Computed values

| crystal | space group | method | result | observed |
|---|---|---|---|---|
| LaFe4Sb12 | Im-3 | BEEF-vdW | K0 78 GPa | bulk modulus = 89 GPa (skutterudite, 298 K, 99% dense) |
| terbium phosphate | I41/amd | PBE+D3 | isotropic modulus of rigidity 60.7 GPa; isotropic modulus of elasticity E 160 GPa; ν_iso 0.317; elastic constant C11 273 GPa; elastic constant C12 28.6 GPa; elastic constant C13 96.4 GPa | - |
| δ′-LiAl3 | - | r2SCAN+D3 | elastic constant C33 153 GPa; elastic constant C44 49.2 GPa; elastic constant C66 49.2 GPa | - |
| zincblende zinc telluride | - | rev-vdW-DF2 | formation energy per atom -0.4 eV/atom | formation enthalpy = -0.6177 eV/atom (experimental value from handbooks) |
| rubidium titanyl phosphate | Pna21 | revTPSS | elastic constant C33 162 GPa; elastic constant C44 55.2 GPa; elastic constant C66 44.8 GPa | - |
| Ti5Ge3 | P63/mcm | rev-vdW-DF2 | unit-cell parameter a 7.540 angstrom; length of lattice vector c 5.178 angstrom | a = 7.537, c = 5.223 Å (Mn5Si3 type, X-ray diffraction) |
| CsLu7S11 | Cmce | vdW-DF-cx | unit-cell parameter a 15.107 angstrom; unit cell dimension b 13.253 angstrom; length of lattice vector c 18.643 angstrom | a = 15.228, b = 13.357, c = 18.777 Å (293 K, diffraction, on the paper's own axes) |
| K2Hg3Sn2S8 | Aea2 | LAK | formation energy per atom -0.6 eV/atom | - |
| indium(I) iodide | Cmcm | r2SCAN | cohesive energy per atom 2.37 eV/atom | cohesive energy = 2.35 eV per atom |
| α-sodium antimony disulfide | - | B3LYP | calculated smallest direct band-gap energy Eg,dir 2.30 eV | NaSbS2 (alloy, Fm-3m): smallest direct gap = 2.0 eV (film, optical absorption) |
| NbCo3 | P63mc | rVV10 | atomic volume 13 Å^3/atom | - |
| olivine-type cadmium orthogermanate | Pnma | BLYP | unit-cell parameter a 11.534 angstrom; unit cell dimension b 6.756 angstrom; length of lattice vector c 5.333 angstrom | a = 11.12, b = 6.57, c = 5.19 Å (diffraction, on the paper's own axes) |